Simulation summary

| Formula | Symmetry | System | Functional | Remark | Result | experiment |
|---|---|---|---|---|---|---|
| rhombohedral Bi2Se3 | R-3m | sheet, 3 layers | PBE0@PBE | - | theoretical E_gap 1.17 eV | Bi2Se3 (tetradymite-type, 2 quintuple layers, R-3m): optical gap 0.8 eV (few layers, film, 2 layers, optical absorption) |
| (0 0 1)-oriented cubic niobium monocarbide surface | - | 11.2 Å thick | SevenNet-0 (machine-learned potential) | - | surface formation energy 1.55 J/m^2 | NbC (Fm-3m): mean surface energy 2.35 J/m² |
| rock-salt yttrium antimonide | No. 225 | La on the Y site, substituted fraction x = 1/16 | DFT (PBEsol) | - | density of electronic states g(E) within roughly 0.4 eV on either side of the Fermi level 0.166 states/eV per atom | - |
| KHg₂ | No. 74 | - | r2SCAN meta-GGA | - | density of electronic states g(E) within roughly 0.4 eV on either side of the Fermi level 0.460 states/eV per atom | - |
| (0 0 1)-oriented pseudobrookite magnesium dititanate surface | - | 14.8 Å thick | DFT (PBE) | doubtful: it includes the strain energy of another functional's geometry | surface formation energy 1.03 J/m^2 | - |
| molybdenum | - | film, in (111) orientation,, about 10 Å thick, with niobium in place of the outermost molybdenum | DFT (PBEsol) | - | mean nearest-neighbor separation 2.610 Å; geometric thickness (center to center of the outermost atoms) 8.754 Å; nearest-neighbour distance from a substitution site to the rest of the slab 2.569 Å | - |
| Ga₆AlInP₈ | No. 6 | - | RPBE | - | energy of mixing ΔE_mix (reference states: Ga₃AlP₄ and Ga₃InP₄, both in space group R3m) -1.247 meV atom⁻¹ | - |
| RhGe | Pnma | - | DFT (PBE) | - | cell volume per atom 15.5 Å3/atom | volume 15.01 Å³/atom (diffraction) |
| GeBi₂Sb₂Te₇ | No. 156 | neutral missing Bi atom (site 1 of 2), 48-atom simulation cell | DFT-LDA | - | theoretical largest energy gap near the Fermi level 0.323 eV; theoretical occupied-unoccupied gap 0.000 eV | - |
| ordered W₀.₅Mo₀.₅N | No. 156 | - | r2SCAN meta-GGA | - | density of electronic states g(E) within roughly 0.4 eV on either side of the Fermi level 0.374 states/eV per atom | - |
| (0 0 1)-oriented aluminum surface | No. 225 | 10.0 Å thick | DFT (PBE) | - | work function 4.29 eV | work function 4.41 eV (fcc, (001) face) |
| (1 0 0)-oriented hafnia surface | No. 137 | 3.6 Å thick | DFT (PBEsol) | - | theoretical minimum direct energy gap 3.972 eV | bulk HfO2 (phase not stated): smallest direct gap 5.9 eV |